First-principles data

Crystal	Symmetry	Case	Method	Volume [Å³/atom]	experiment
RbBr	Pm-3m	-1% biaxial strain in the (001) plane	PBEsol+D3(BJ)	31.1	unstrained RbBr (Fm-3m): volume 40.65 Å³/atom (diffraction)
A15 Nb₃Pb	-	-	LDA	18.5	volume 18.96 Å³/atom (diffraction)
tetragonal Au₃In₃N₂P₂	P4mm	-	PBE	20.2	-
TaNb5C6	P-6m2	-	PBEsol	11.3	-